Within r²SCAN, Ag4AuLi3P8Si4 [P2] is found to have a volume of 18.1 Å³/atom.
B2BeGeP4 [I-4] was studied in r²SCAN, where its volume equals 14.3 Å³/atom.
CdLi4P2 [Cc] was studied in r2SCAN+rVV10, where its volume equals 15.5 Å³/atom.
Within r²SCAN, Ca3MgN6Ta2 [C2/m] is found to have a volume of 12.2 Å³/atom.
Within r²SCAN, B4BaIr2Os2Sr [P-4m2] is found to have a volume of 17.5 Å³/atom.
Within vdW-DF3-opt2, Ca2Mg2N [R-3m] is found to have a volume of 23.5 Å³/atom.
copper(II) hexafluorotitanate [P-1] was studied in r2SCAN+U, where its volume equals 12.7 Å³/atom.
CsCuS3Te [P213] was studied in r2SCAN+rVV10, where its volume equals 31.7 Å³/atom.
Within LDA, Ba8O7 [Fm-3m] is found to have a volume of 21.4 Å³/atom.
Within HSE, B2Be2Ga6O20Sn3 [P-1] is found to have a volume of 9.8 Å³/atom.
Within HSE06+D3, CaMg2Bi2 [R-3m] is found to have a volume of 29.1 Å³/atom. Experimentally, CaMg2Bi2 (P-3m1) has a volume of 29.76 Å³/atom (diffraction).
Within r2SCAN+rVV10, AuBiSb [P213] is found to have a volume of 26.4 Å³/atom.